| formula | symmetry | measured | method | result |
|---|---|---|---|---|
| C40 Ge2Ta | - | volume = 15.79 Å³/atom (diffraction) | PET-OMAD-S (machine-learned potential) | volume per atom 15.8 Å³/atom |
| ordered Sn0.75Ge0.25C | Amm2 | - | r2SCAN | volume per atom 15.7 Å³/atom |
| Sc2SeSi | C2/m | - | PET-OMat-S (machine-learned potential) | max. Γ phonon freq. (computed cell) 339.1 cm-1 |
| AlPSZn | R3m | - | r2SCAN | length of lattice vector a 3.843 Å; c lattice constant 18.75 Å; D_calc 3.228 g/cc; mean nearest-neighbour (NN) spacing 2.317 Å; minimum distance from S to its nearest neighbors 2.304 Å; maximum distance from S to its first-shell neighbors 2.381 Å |